Task: estimate the GW (G₀W₀@PBE) result for YAl3N4 (yttrium aluminum nitride) (Pm-3m) (with the lattice vectors of ScAl3N4).
Answer: calculated direct gap E_g,dir 2.718 eV

Q: What does HSE06@PBE give for Sr2SnZrO6 (strontium tin zirconium oxide) (Amm2) (pressure: 8 GPa)?
A: The calculated direct gap E_g,dir is 4.949 eV.

Q: What does DFT-PBE give for La8O8STe3 (P4/mmm)?
A: The calculated direct gap E_g,dir is 2.060 eV.

Task: estimate the rSCAN result for LiCuO (Cmcm).
Answer: calculated direct gap E_g,dir 1.468 eV

Q: What does PBE0 give for ordered Ge0.375Si0.625 (P3m1) (remark: doubtful: the step to a band edge, which was taken from another method's bands, may not hold here)?
A: The calculated direct gap E_g,dir is 1.550 eV.

Task: estimate the DFT-PBEsol result for a sheet of As2S3.
Answer: calculated direct gap E_g,dir 2.228 eV

Task: estimate the LAK result for ordered Ta0.5Nb0.5VO5 (P4).
Answer: calculated direct gap E_g,dir 2.333 eV

Q: What does DFT-PBEsol give for a sheet of GeBiSbTe4 (+1.5% uniaxial strain along a shortest lattice vector)?
A: The calculated direct gap E_g,dir is 0.915 eV.

Task: estimate the GFN1-xTB (tight binding) result for ZrS2 (Pca21).
Answer: calculated direct gap E_g,dir 0.667 eV

Task: estimate the HSE06@PBE result for ordered W0.75Mo0.25SeTe (P3m1) ((0001) in-plane biaxial strain of -3%).
Answer: calculated direct gap E_g,dir 1.456 eV

Q: What does DFT (LDA) give for AlYO3 (aluminum yttrium oxide) (P3m1) (pressure: 4.5 GPa)?
A: The calculated direct gap E_g,dir is 3.246 eV.

Task: estimate the RPBE result for ScNbO4 (P-4m2) (on the lattice of AlNbO4).
Answer: calculated direct gap E_g,dir 2.266 eV
In the lab, unstrained ScNbO4 (monoclinic wolframite-type, P2/c) shows a band gap of 4.8 eV (powder, UV-vis diffuse reflectance).

Task: estimate the HSEsol result for SiGe (Pm) (-1% uniaxial strain along [001]).
Answer: calculated direct gap E_g,dir 0.969 eV

Q: What does PBE+D3(BJ) give for TiCl4 (titanium chloride) (P2/c) ((001) in-plane biaxial strain of -1.6%)?
A: The calculated direct gap E_g,dir is 2.434 eV.

Task: estimate the RPBE result for ordered In0.5Ga0.5N (P-4m2) (sheared by +3.6% between the [110] and [001] axes).
Answer: calculated direct gap E_g,dir 0.170 eV
Experimentally, In0.5Ga0.5N (alloy, wurtzite, P63mc) has a band gap of 1.75 eV (film, 295 K, optical absorption).

Task: estimate the DFT (LDA) result for AlF3 (aluminum fluoride) (Pm-3m) ((001) in-plane biaxial strain of -3%).
Answer: calculated direct gap E_g,dir 8.745 eV
In the lab, unstrained AlF3 (R-3c) shows a band gap of 11.0 eV (approximate value).

Q: What does DFT-HSE06 give for AuInCl4 (gold indium chloride) (C2/m) (pressure: 2 GPa)?
A: The calculated direct gap E_g,dir is 2.444 eV.

Task: estimate the DFT-PBEsol result for Zr3Ni3Sb4 (zirconium nickel antimonide) (I-43d) (pressure: 2.5 GPa).
Answer: calculated direct gap E_g,dir 0.734 eV

Task: estimate the GW (G₀W₀@PBE) result for rutile MgF2 (P42/mnm) (-1% biaxial strain in the (001) plane).
Answer: calculated direct gap E_g,dir 11.48 eV
Measurements on unstrained MgF2 (P42/mnm) find a band gap of 12.2 eV.

Q: What does HSE06@PBE give for Cd3F2Br4 (I4/mmm) ((001) in-plane biaxial strain of +2.4%)?
A: The calculated direct gap E_g,dir is 2.837 eV.

Q: What does HSE06@PBE give for a 2D sheet of BiSbTe3 (in-plane ε_xx = ε_yy = -1.5%)?
A: The calculated direct gap E_g,dir is 1.459 eV.

Q: What does HSE03 give for BiNbO4 (Cmmm) (at 4 GPa)?
A: The calculated direct gap E_g,dir is 2.066 eV.
In the lab, BiNbO4 (P-1) at ambient pressure shows a band gap of 3.36 eV (powder, diffuse reflectance).

Task: estimate the DFT-HSE06 result for Mg3Se2Te (P3m1) (+1.5% biaxial strain in the (0001) plane).
Answer: calculated direct gap E_g,dir 2.615 eV

Q: What does DFT-HSE06 give for WSeTe (P63mc)?
A: The calculated direct gap E_g,dir is 1.641 eV.

Q: What does DFT-HSE06 give for RuFe3Si4 (ruthenium iron silicide) (R3) ((0001) in-plane biaxial strain of -0.5%) (remark: doubtful: the step to a band edge, which was taken from another method's bands, may not hold here)?
A: The calculated direct gap E_g,dir is 1.213 eV.

Q: What does GW (G₀W₀@LDA) give for H (Cmmm) (sheared by +2.25% between the [010] and [100] axes)?
A: The calculated direct gap E_g,dir is 14.71 eV.
Measurements on unstrained H2 (solid, P63/mmc) find an optical gap of 11.1 eV (solid hydrogen, absorption edge, approximate).

Q: What does DFT-PBE give for PbNb2O6 (R3)?
A: The calculated direct gap E_g,dir is 2.805 eV.

Q: What does DFT-PBE give for Ruddlesden-Popper Sr2HfO4 (I4/mmm) ((100) in-plane biaxial strain of -1.6%)?
A: The calculated direct gap E_g,dir is 3.783 eV.

Q: What does GLLB-SC give for ordered Ge0.5Si0.5O2 (P21/c) ([001] axis strained uniaxially by +1%)?
A: The calculated direct gap E_g,dir is 4.782 eV.

Task: estimate the PBE0@PBE result for ordered SnGe0.5Si1.5N4 (Pm) ((010) in-plane biaxial strain of -2%).
Answer: calculated direct gap E_g,dir 4.139 eV

Q: What does GW (G₀W₀@PBE) give for BaMgTi2O6 (barium magnesium titanium oxide) (Pmm2)?
A: The calculated direct gap E_g,dir is 5.164 eV.

Task: estimate the GW (G₀W₀@PBE) result for Al2PAs (P-4m2) (on the lattice of Ga2PAs).
Answer: calculated direct gap E_g,dir 2.076 eV